With VASP (PBEsol), we obtain for a solid solution of 20 mol% InP in GaP, Be-doped at a level of 10^17 cm⁻³, grown under hydrogen (10^−1 bar, 850 °C, anion share 0.5) and thermally annealed at 550 °C a log10 of the holes per cm³ of 16.98, an acceptor level of 0.0380 eV, a log10 of the compensating charge per cm³ of 12.77 and a supersaturation of -1.01 eV.
With VASP (PBEsol), we obtain for GaSb:Be (N_Be = 10^20.3 cm⁻³, T_growth = 700 °C, anion share = 1) a log10 of the holes per cm³ of 20.30 and a supersaturation of -0.184 eV.
With r2SCAN+rVV10, we obtain for a (110)-oriented surface of cubic PbNiHf [F-43m] (treated as non-magnetic) a surface energy of 2.07 J/m².
With our DFT code (PBEsol), we obtain for Si: silicon with 1 In and 2 Si added, in charge state +2, structure 7076d3 an energy from the start of -0.35 eV.
With r2SCAN+rVV10, we obtain for P-AuBr a calculated excess of a free layer's least direct gap over its band gap of 0.00 eV, a depth of a free layer's highest filled level below the vacuum's of 5.54 eV, a step in the vacuum level across a free layer of 0.00 eV, a calculated excess of a free layer's band gap over the crystal's of 0.50 eV and a net moment of a free layer of 0 μB per nm².
Experiment gives Rh2P (Fm-3m) a volume of 13.90 Å³/atom (diffraction). Calculations on cubic Rh2P [Fm-3m] with r2SCAN+rVV10 yield a volume of 13.8 Å³ per atom.
Experiment gives AgBr (Fm-3m) a bulk modulus of 40.6 GPa (rock salt, 298 K, adiabatic, ultrasonic pulse). Calculations on rock-salt AgBr [Fm-3m] with r²SCAN yield a bulk modulus of 45 GPa.
With our DFT code (PBEsol), we obtain for Ru: the Ru(0001) surface with 4 Cl added, structure c6bb0e an energy from the start of -3.28 eV.